DFT results

compound	space group	system	method	result	measured
tetragonal GeMg4Ni2O8	I4/mmm	-	r2SCAN+U	net magnetic moment μ 0.00 μB/atom	-
LuTiSi	P4/nmm	-	GGA-PBE	V/N 19.5 A^3/atom	-
rhombohedral F6NiSr	R-3m	-	GGA-PBE	net magnetic moment μ 0.00 μB/atom	-
Y2FeN3	Immm	-	r²SCAN	largest atomic magnetic moment 2.22 μB; saturation magnetization 0.00 T; FM stabilisation energy against the most favourable competing order -192 meV per magnetic atom	-
orthorhombic FeO9V3	Pnma	-	r2SCAN+U	E_form -2.15 eV atom⁻¹	-
tetragonal FeSe4V2	I4_1md	transition: Curie	r2SCAN linear response	θ_CW (linear response) -395 K; spin-wave bandwidth (linear response) 171 meV	-
cubic S4TaTl3	I-43m	-	vdW-DF-cx	V/N 27.6 A^3/atom	volume 28.20 Å³/atom (diffraction)
orthorhombic AlHO2	P2_12_12_1	-	r²SCAN	net magnetic moment μ 0.00 μB/atom	-